DFT results

When BaIS in C2/m, No. 12 is calculated with r2SCANh, the calculated band gap is 2.35 eV.
We ran DSH on AsBa4FSe2 in P2/m, No. 10 and found that its calculated band gap is 1.84 eV.
When ordered MgSe0.5Te0.5 in P3m1, No. 156 is calculated with r2SCAN+D3(BJ), the calculated band gap is 2.47 eV.
As measured, unstrained CoTi (Pm-3m) has a band gap of 0 eV (a metal, no gap). We ran HSE on CsCl-type CoTi (+1% biaxial strain parallel to (110)) (remark: doubtful) and found that its calculated band gap is 0.00 eV.
When C6GeSi5 in P3m1, No. 156 is calculated with HSE, the calculated band gap is 2.60 eV.
When Be2F3I in Cm, No. 8 is calculated with HSE06+D3, the calculated band gap is 6.08 eV.
In experiments on unstrained BeO (wurtzite, P63mc), the band gap is 10.6 eV. We ran HSE on beta-BeO (under uniaxial strain of -1% in the [001] direction) and found that its calculated band gap is 9.16 eV.
When MoN2 in P6_3/mmc, No. 194 (at a pressure of 10 GPa) is calculated with MGGAC, the calculated band gap is 1.29 eV.
When Cl6CsK2Rh in R-3, No. 148 (at a pressure of 6 GPa) is calculated with N12-SX, the calculated band gap is 3.73 eV.
When As4In4SZn in R3m, No. 160 is calculated with HSE, the calculated band gap is 0.52 eV.
When CaO6PbSe in P312, No. 149 is calculated with GW (G0W0 from PBE), the calculated band gap is 3.04 eV.
We ran GLLB-SC on Ge2S6Sn in C2/c, No. 15 (lattice parameters set to SnGe2Se6 values) and found that its calculated band gap is 3.03 eV.
We ran HSE on Ga3In3N8Sc2 in P3m1, No. 156 and found that its calculated band gap is 1.62 eV.
When Cl3H4NSn in R3, No. 146 (at a pressure of 1.5 GPa) is calculated with rVV10, the calculated band gap is 1.38 eV.
We ran r²SCAN on KAcSn2Se4 in I4/mmm and found that its calculated band gap is 0.42 eV.
We ran HISS on ordered Be2Zr0.5Ti0.5 in Immm, No. 71 (+0.5% biaxial strain parallel to (001)) and found that its calculated band gap is 0.00 eV.
When GaSiTi in Cmcm, No. 63 (at a pressure of 12 GPa) is calculated with PBEsol+DMFT, the calculated band gap is 0.00 eV.
We ran GGA-PBEsol on Ca4CdSe6Sr in C2/m, No. 12 (-3.6% biaxial strain parallel to (010)) and found that its calculated band gap is 1.77 eV.
We ran HSE on BeZn3O4 in I-42m and found that its calculated band gap is 3.36 eV.
We ran PBE0 on ordered LiCl0.5I0.5 in I-42d, No. 122 (-3% biaxial strain parallel to (001)) and found that its calculated band gap is 6.31 eV.
When AgFe2IO6 in R3, No. 146 is calculated with r2SCAN+rVV10, the calculated band gap is 1.66 eV.
When TaAs in P-62m is calculated with HSEsol, the calculated band gap is 0.00 eV.
When BiSbSSe2 in P3m1 (on the lattice of InSbSSe2) is calculated with evGW@r2SCAN, the calculated band gap is 0.33 eV.
When BaSr2Ca3As6 in R32 is calculated with HSE, the calculated band gap is 0.46 eV.